Formula; Space group; Case; Theory; Remark; Result; experimental value
AlIn3P2AsSb; P1, triclinic; -; PET-OMat-S (machine-learned potential); -; formation energy -0.25 eV/atom; -
Mg3Zn2O5; C2/m, monoclinic; -; HSE; -; mean electron effective mass 0.31 m_e; -
CdMg2Se2Te; Cmc2_1, orthorhombic; -; SOGGA11-X; -; calculated smallest direct gap 4.538 eV; -
Hf2Ti2SSe7; P3m1, trigonal; +2% equibiaxial strain in (0001); r2SCAN+D3(BJ); -; strain normal to the (0001) plane -1.086 %; -
IrSnTe4; P-1, triclinic; -; HSE; -; density of states within about 0.4 eV of the Fermi level 0.353 states/eV per atom; -
YZnPO; P4/nmm, tetragonal; -; GGA-PBEsol; -; calculated band gap 1.21 eV; -
CaY2InC; P4/mmm, tetragonal; -; SevenNet-0 (machine-learned potential); -; bulk modulus 66 GPa; -
Y6ZnAg; I4/mmm, tetragonal; -; MACE-MPA-0 (machine-learned potential); -; volume 28.3 Å³/atom; -
Ca2Rh3As; R-3m; +1% biaxial strain in the (0001) plane, other dimensions held; HSE12s; -; calculated band gap 0.00 eV; -
NbW4MoC6; P-6m2, hexagonal; -; GGA-PBEsol; -; "lowest optical phonon at the zone centre (negative if imaginary) 75.56 cm⁻¹; resistivity from phonons at 300 K (in the basal plane) 13.43 μΩ cm; electron-phonon coupling constant λ 0.263; electrons' mean free path at 300 K 11.45 nm"; -
BaCa5Si2O2; Imm2; -; GGA-PBEsol; -; formation energy -1.45 eV/atom; -
B11 AgTi; P4/nmm; -; PET-OMAD-S (machine-learned potential); -; formation energy -0.07 eV/atom; formation enthalpy -3.199 kJ/mol (powder, direct synthesis calorimetry)
MoWAl; I4mm, tetragonal; -; HSE; -; "density of states within about 0.2 eV of the Fermi level 0.624 states/eV per atom; mean Fermi velocity 4.443 10⁵ m/s"; -
Ba2CaGeTe4; P2/m; on the lattice of Ba2CaSnTe4; r²SCAN; -; "mean distance to the nearest neighbour 3.284 Å; mean distance from the Ge site to its 6 nearest neighbours 3.197 Å"; -
2H-ScCuO2; -; -; MS0; -; calculated band gap 2.52 eV; ScCuO2 (phase not stated): optical gap 3.3 eV
NaKTe; F-43m, cubic; -; PET-MAD-S 1.6 (machine-learned potential); -; "longitudinal speed of sound in a polycrystal 3.056 km/s; transverse speed of sound in a polycrystal 1.552 km/s; elastic Debye temperature 152.8 K"; -
LiNbO3-type MgTiO3; R3c; -; r²SCAN; -; bulk modulus 180 GPa; MgTiO3 (R-3): bulk modulus 161 GPa (single crystal, high-pressure single-crystal X-ray diffraction)
RbSrBi; P4/nmm; -; HSE; -; volume 48.3 Å³/atom; -
NaLaIn2Cl6; R3; -; r2SCAN+rVV10; -; volume 30.4 Å³/atom; -
SrIrPdGa2; I-4m2, tetragonal; -; GGA-PBEsol; -; "elastic constant C33 125.3 GPa; elastic constant C44 50.84 GPa; Drude plasma energy (mean over directions) 4.310 eV; Drude plasma energy (in the basal plane) 3.844 eV; Drude plasma energy (along c) 5.116 eV; resistivity times mean free path, ρλ (mean over directions) 15.72 10⁻¹⁶ Ω m²"; -
CClN; Pmmn, orthorhombic; -; HSE06+D3; without LO-TO splitting; highest zone-center phonon frequency 2350 cm-1; highest zone-centre phonon 2210 cm⁻¹ (polycrystal, 78 K, Raman)
Mg2Cu3In; Cmmm; -; GGA-PBEsol; -; "density 6.386 g/cm³; mean distance to the nearest neighbour 2.687 Å; lattice constant a 4.286 Å; lattice constant b 12.84 Å; lattice constant c 3.347 Å; mean distance from the Cu site to its 8 nearest neighbours 2.718 Å"; -
Mg3ZnO2S2; Pmm2, orthorhombic; -; HSE; -; volume 13.7 Å³/atom; -
In4NPSbAs; I-4, tetragonal; -; PET-OMat-S (machine-learned potential); -; volume 26.0 Å³/atom; -
Pd5Ag3; Cmmm; -; HISS; -; volume 15.9 Å³/atom; -
Li4Co; I4/m, tetragonal; -; GGA-PBEsol; -; "density of states within about 0.2 eV of the Fermi level 0.624 states/eV per atom; spin polarisation near the Fermi level -42.41 %; elastic constant C11 49.50 GPa; elastic constant C12 0.92 GPa; elastic constant C13 12.11 GPa; elastic constant C33 59.82 GPa"; -
Mg2Rh3In; Cmmm; -; WC; -; density of states within about 0.2 eV of the Fermi level 0.418 states/eV per atom; -
FrLi3S2; P-3m1, trigonal; -; r2SCAN+D4+SOC; -; volume 32.8 Å³/atom; -
Ta2CSi; Pmc2_1, orthorhombic; -; r2SCAN+D3(BJ); -; formation energy -0.21 eV/atom; -
Ti2WMoS2Se6; Pmm2, orthorhombic; -1% equibiaxial strain in (010); rVV10; without LO-TO splitting; highest zone-center phonon frequency 364 cm-1; -
CdMnSe2; Pmm2, orthorhombic; -; r2SCAN+rVV10; not the ground state; net magnetic moment 1.25 μB/atom; -
InAl3Sb4; Cm; -; PET-OMAD-S (machine-learned potential); -; formation energy -0.10 eV/atom; -